Crystal, Space group, System, Method, Result, lab value
HfLa2N2S2, P-6m2, -, PBE0@PBE, calculated smallest direct gap 1.769 eV, -
FeMnSr2O6, P4/mmm, -, DFT-PBE, density of states within about 0.2 eV of the Fermi level 0.151 states/eV per atom; spin polarisation near the Fermi level 18.15 %; largest spin moment on one atom 3.418 μB, -
Pb2ZrTiO6 (PZT 50/50), I4mm, "+2% biaxial strain in the (001) plane, other dimensions held", SCAN, hole mass (harmonic mean over directions) 0.573 m_e, -
A15 AuTa3, -, -1.5% biaxial strain in the (110) plane, SevenNet-0 (machine-learned potential), volume 18 Å³ per atom, unstrained AuTa3 (Pm-3n): volume = 17.78 Å³/atom (diffraction)